NbSrPO₂ in P4/mmm, no. 123 was studied in HSE06, where its calculated VBM–CBM gap equals 0.00 eV.
Within PBEsol, GaCuCl₃Br in P1, no. 1 is found to have a ρ of 3.385 g/cm3, a length of lattice vector a of 5.525 Å, a b of 5.611 Å, a unit-cell edge length c of 6.343 Å and a mean distance between the copper site and the 4 closest atoms of 2.318 Å.
Within MEAM (force field), Fe₇Mn in I4/mmm, no. 139 is found to have a bulk modulus B_0 of 165 GPa.
open-framework silicon (Si24) (+1.12% shear deformation between [010] and [100]) was studied in LAK, where its calculated minimum direct band gap equals 1.102 eV. Measurements on unstrained Si (Cmcm) find a smallest direct gap of 1.51 eV (single crystal, optical absorption).
Within LDA, CuCs₂Cl₃Br in I4mm, no. 107 is found to have a DOS within ~0.2 eV of E_F of 0.500 states/eV per atom.
Within r2SCAN, Ba₃C in Cmme, no. 67 is found to have a length of lattice vector a of 7.139 Å, a b of 22.90 Å, a unit-cell edge length c of 4.092 Å, a ρ of 4.209 g/cm3 and a nearest-neighbor distance averaged over all atoms of 3.023 Å.
PdNb2Te6 in C2/m (-1.5% uniaxial strain along [010]) was studied in r2SCAN+rVV10, where its mean atomic volume equals 27.1 Å^3/atom.
Y2ZnPtO6 in C2/m was studied in HSE06, where its calculated minimum direct band gap equals 3.608 eV and its m_h* (harmonic average over directions) equals 1.593 mₑ.
quartz (silica) in P3₂21, no. 154 was studied in HSE06, where its strong-absorption edge at α = 10 × 10⁴ cm⁻¹ equals 9.627 eV, its optical reflectivity at a wavelength of 589 nm equals 3.719 %, its index of refraction at 589 nm equals 1.478, its Im(ñ) at 589 nm equals 0.000, its index of refraction at 193 nm equals 1.563 and its Im(ñ) at 193 nm equals 0.000. Experimentally, it has a refractive index of 1.553 (quartz, at 589.3 nm, 293 K).
CuMg₃N in Pm-3m, no. 221 was studied in LDA, where its mean atomic volume equals 14.2 Å^3/atom.
Within PET-OMat-S (machine-learned potential), ordered Ge₁.₅Si₁.₅N₄ in R3, no. 146 is found to have an elastic constant C44 of 108.6 GPa, a polycrystalline Poisson's ratio ν (Hill average) of 0.263, an empirically estimated Vickers hardness of 18.44 GPa, an isotropic aggregate V_P of 9.088 km s⁻¹, a v_t (polycrystal) of 5.152 km s⁻¹ and a Debye temperature derived from elastic moduli of 774.5 K.
Within HSE06, Sr₃Sb₂P in P-62m, no. 189 is found to have a calculated minimum direct band gap of 1.426 eV.
Pd₁₁Hf₉ in I4/m, no. 87 was studied in r2SCAN, where its mean atomic volume equals 17.9 Å^3/atom.
Within PBEsol, Al₄AgCo₂ in R-3m, no. 166 (FM ordering) is found to have a formation energy per atom of -0.19 eV/atom.
α-nitrogen (N) (Pa-3 starting geometry) was studied in evGW@r2SCAN, where its calculated VBM–CBM gap equals 15.22 eV. Experimentally, N2 (Pa-3) has an optical gap of 8.5 eV (film, 6 K, VUV absorption).
CoNi2Pd in P4/mmm was studied in BEEF-vdW, where its μ_orb of the most magnetic element equals 0.091 μB.
Within SG4, Al₂Ga₂N₃P in R3m, no. 160 (ε_biax = +1% in the (0001) plane, all other strains zero) is found to have a DOS within ~0.2 eV of E_F of 0.086 states/eV per atom.
Within vdW-DF-C09, MnCuNaSe₂ in Cm, no. 8 is found to have a maximum local spin moment of 4.110 μB.
Within rMGGAC, palmierite-type barium orthovanadate (uniaxial [1-100] strain of +1%) (remark: doubtful: the differences between the cells may be largely numerical noise or rounding) is found to have a median optical excitation energy of 8.050 eV.
Within rSCAN, palladium monotelluride in Fm-3m, no. 225 is found to have a DOS within ~0.2 eV of E_F of 0.580 states/eV per atom, a mean carrier speed at the Fermi energy of 9.913 10⁵ m/s and an E − E(P63/mmc) of 72.59 meV per atom.
Within evGW0@r2SCAN, chalcopyrite AgAlS2 in I-42d is found to have a calculated VBM–CBM gap of 3.41 eV. When AgAlS2 (I-42d) is measured, the band gap is 3.13 eV (single crystal, room-temperature gap).
Within MS-B86bl, Fe2PtPd3Rh2 in Pmmm is found to have a DOS within ~0.2 eV of E_F of 0.779 states/eV per atom, a spin polarisation near the Fermi level of 12.99 % and a maximum local spin moment of 3.374 μB.
BiHfMg in P4/nmm, no. 129 was studied in LAK, where its formation energy per atom equals -0.14 eV/atom.
Within rigid-ion Morse (force field), SnAl₂ZnO₆ in R3, no. 146 (ordered, space group R3, 46% unlike pairs) is found to have a mean atomic volume of 9.6 Å^3/atom.
B2 ruthenium aluminide (ε_biax = -0.8% in the (110) plane) was studied in r2SCAN, where its DOS within ~0.2 eV of E_F equals 0.737 states/eV per atom, its mean carrier speed at the Fermi energy equals 5.923 10⁵ m/s, its energy relative to the unstrained structure equals 2.311 meV per atom and its half-trace of the in-plane stress tensor (compression negative) equals -3.596 GPa.
Within vdW-DF3-opt2, Y3Sc3RhPbSi in P-6 (remark: doubtful: the average over energy may be far from the value at the Fermi level itself, and can even change the other way) is found to have a DOS within ~0.2 eV of E_F of 1.032 states/eV per atom.
Within GFN1-xTB (tight binding), ramsdellite TiO2 in Pnma (-1.5% uniaxial strain along [010]) (remark: doubtful) is found to have an electron effective mass of 3.38 mₑ. As measured, unstrained TiO2 (anatase, I41/amd) has an electron mass of 1 m_e (approximate).
GaCo₆Fe₅ in Cmmm, no. 65 was studied in PBEsol+DMFT, where its largest long-lived d-shell local moment in the paramagnetic state equals 2.434 μB and its highest instantaneous on-site magnetic moment of the d electrons equals 2.685 μB.
AlCoRuTa in Pmmm, no. 47 was studied in PET-OMat-S (machine-learned potential), where its formation energy per atom equals -0.47 eV/atom.
Within MS1, scheelite-type LuVO4 in I41/a is found to have a median optical excitation energy of 6.842 eV.
In₅CN₄ in I4/m, no. 87 was studied in r2SCAN, where its length of lattice vector a equals 7.422 Å, its unit-cell edge length c equals 4.685 Å, its ρ equals 8.263 g/cm3, its nearest-neighbor distance averaged over all atoms equals 2.321 Å, its d_min(C–first shell) equals 2.343 Å and its longest C bond length in the first coordination shell equals 2.352 Å.
Hg6TeS5 in P31m was studied in PET-OMat-S+D3(BJ) (machine-learned potential), where its bulk modulus B_0 equals 52 GPa.